We ran PBEsol on In3Ga2P4As (Imm2) (-1.5% biaxial strain in the (001) plane, other dimensions held) and found that its strain energy Es is 5.373 meV atom⁻¹ and its mean in-plane normal stress in the tension-positive convention is -2.503 GPa.

When CaLaS2 (P4/mmm) is calculated with HSE06, the N(E) within ~0.2 eV of EF is 0.241 states/eV per atom and the Fermi velocity averaged over the Fermi surface is 9.838 10⁵ m/s.

When Ca3BSbO3 (P63/mmc) is calculated with r2SCAN, the E_form is -2.60 eV atom⁻¹.

We ran PBEsol on LaYO2 (R-3m) (at 4.5 GPa) and found that its calculated bandgap is 0.00 eV.

We ran r2SCAN on CoO (P42/mmc) (lattice fixed to that of CrO) (remark: doubtful: the cells may be in different spin or electronic states, so their differences needn't come from the stated change; without LO-TO splitting) and found that its highest-frequency Γ mode without LO–TO splitting is 574 cm⁻¹. Experimentally, unstrained CoO (Fm-3m) has a highest zone-centre phonon of 335.2 cm⁻¹ (295 K, infrared reflectivity).

When Mg4TaO5 (I4/m) is calculated with r2SCAN, the E_form is -2.34 eV atom⁻¹.

When ZrTiS6 (Pm) is calculated with HSE06+D3(BJ), the calculated Eg^dir is 1.475 eV.

We ran r2SCAN on Ni2AuGa (Fm-3m) (remark: without LO-TO splitting) and found that its highest-frequency Γ mode without LO–TO splitting is 212 cm⁻¹.

When SrFeGe (P4/nmm) is calculated with SevenNet-0 (machine-learned potential) (remark: not the ground state), the E_form is -0.29 eV atom⁻¹.

When In (I4/mmm) (+2% uniaxial strain along [001], other dimensions held) is calculated with r2SCAN, the average distance from each atom to its closest neighbor is 3.291 angstrom, the shortest center-to-vertex distance in the In coordination polyhedron is 3.291 angstrom and the maximum distance from In to its first-shell neighbors is 3.392 angstrom.

We ran PBEsol on Zr2GaN (R-3m) and found that its θD^el is 456.3 K.

When MgV2S4 (C2/m) is calculated with r2SCAN (remark: doubtful: a missing or small moment may come from starting with too little spin, or none), the E_form is -1.26 eV atom⁻¹.

We ran r2SCAN+D3(BJ) on Na2AgAsSe4 (I-4) and found that its lowest zone-center optical phonon frequency (negative if imaginary) is 13.49 cm⁻¹.

We ran GW (G₀W₀@r2SCAN) on Al6Si5 (R-3c) and found that its calculated Eg^dir is 1.234 eV.

We ran r2SCAN+D3(BJ)-ATM on Mg3ScGaO6 (R3m) and found that its lowest zone-center optical phonon frequency (negative if imaginary) is 78.73 cm⁻¹, its direction-averaged optical dielectric constant is 3.325, its isotropically averaged refractive index n(λ → ∞) is 1.823 and its birefringence Δn (ne − no) is -0.060.

We ran vdW-DF on Hf2RuPd (Fm-3m) and found that its calculated bandgap is 0.00 eV.